MgZnO<sub>2</sub> (R-3m, #166) (+1.6% uniaxial strain along [1-100]) was studied in GGA-PBEsol, where its polycrystalline longitudinal sound velocity equals 7.242 km s⁻¹, its polycrystalline shear wave velocity equals 3.951 km s⁻¹ and its θ<sub>D</sub>^el equals 617.2 K.

strontiofluorite (SrF<sub>2</sub>) was studied in GGA-PBEsol, where its polycrystalline longitudinal sound velocity equals 5.244 km s⁻¹, its polycrystalline shear wave velocity equals 2.814 km s⁻¹ and its θ<sub>D</sub>^el equals 371.4 K. Experimentally, SrF2 (Fm-3m) has a longitudinal speed of sound of 5.21 km/s (fluorite, polycrystal), a transverse speed of sound of 2.856 km/s (fluorite, 295 K, Hill average of single-crystal constants, ultrasonic pulse) and a Debye temperature of 372.8 K (fluorite, 300 K, from elastic constants, Hill average of single-crystal constants, ultrasonic pulse).

Within GGA-PBEsol, rock-salt PbSe (at 6 GPa) is found to have a polycrystalline longitudinal sound velocity of 3.723 km s⁻¹, a polycrystalline shear wave velocity of 1.970 km s⁻¹ and a θ<sub>D</sub>^el of 221.6 K. Measurements on PbSe (Fm-3m) at ambient pressure find a longitudinal speed of sound of 3.2 km/s (300 K, ultrasonic pulse-echo), a transverse speed of sound of 1750 m/s (300 K, ultrasonic pulse-echo) and a Debye temperature of 138 K (200 K, calorimetric).

cubic Mg<sub>2</sub>Si was studied in GGA-PBEsol, where its polycrystalline longitudinal sound velocity equals 7.695 km s⁻¹, its polycrystalline shear wave velocity equals 4.826 km s⁻¹ and its θ<sub>D</sub>^el equals 572.7 K. When Mg2Si (Fm-3m) is measured, the Debye temperature is 450 K (300 K).

NbVIr<sub>6</sub> (Fm-3m, #225) was studied in GGA-PBEsol, where its polycrystalline longitudinal sound velocity equals 5.892 km s⁻¹, its polycrystalline shear wave velocity equals 3.488 km s⁻¹ and its θ<sub>D</sub>^el equals 475.3 K.

GeC (R-3m) (-1.2% uniaxial strain along [0001]) was studied in GGA-PBEsol, where its polycrystalline longitudinal sound velocity equals 7.801 km s⁻¹, its polycrystalline shear wave velocity equals 4.838 km s⁻¹ and its θ<sub>D</sub>^el equals 691.3 K.

BaB6 (Pm-3m) was studied in GGA-PBE, where its polycrystalline longitudinal sound velocity equals 8.587 km s⁻¹, its polycrystalline shear wave velocity equals 5.490 km s⁻¹ and its θ<sub>D</sub>^el equals 805.0 K. As measured, it has a Debye temperature of 824 K.

NbRuSi (F-43m, #216) was studied in MACE-MPA-0 (machine-learned potential), where its polycrystalline longitudinal sound velocity equals 7.171 km s⁻¹, its polycrystalline shear wave velocity equals 3.519 km s⁻¹ and its θ<sub>D</sub>^el equals 451.1 K.

rock-salt RbH (Fm-3m, #225) was studied in PET-OMAD-S (machine-learned potential), where its polycrystalline longitudinal sound velocity equals 3.155 km s⁻¹, its polycrystalline shear wave velocity equals 1.815 km s⁻¹ and its θ<sub>D</sub>^el equals 202.2 K.

Cs3KI4 (Pm-3m) was studied in GGA-PBE, where its polycrystalline longitudinal sound velocity equals 2.057 km s⁻¹, its polycrystalline shear wave velocity equals 1.121 km s⁻¹ and its θ<sub>D</sub>^el equals 96.33 K.

tetragonal rutile SnO<sub>2</sub> (+2.25% biaxial strain in the (001) plane) was studied in GGA-PBEsol, where its polycrystalline longitudinal sound velocity equals 6.410 km s⁻¹, its polycrystalline shear wave velocity equals 3.572 km s⁻¹ and its θ<sub>D</sub>^el equals 509.4 K. As measured, unstrained SnO2 (P42/mnm) has a longitudinal speed of sound of 7.046 km/s (single crystal, Voigt-Reuss-Hill average of ultrasonic elastic constants) and a Debye temperature of 555 K (single crystal, from elastic constants, from ultrasonic elastic constants). As measured, unstrained SnO2 (cassiterite, P42/mnm) has a transverse speed of sound of 3.4 km/s (mean value for mineral).

fcc Cu (at 6 GPa) was studied in PET-OMAD-S (machine-learned potential), where its polycrystalline longitudinal sound velocity equals 5.215 km s⁻¹, its polycrystalline shear wave velocity equals 2.488 km s⁻¹ and its θ<sub>D</sub>^el equals 375.6 K. Measurements on Cu (Fm-3m) at ambient pressure find a longitudinal speed of sound of 4560 m/s, a transverse speed of sound of 2.27 km/s (298 K) and a Debye temperature of 345 K (approximate).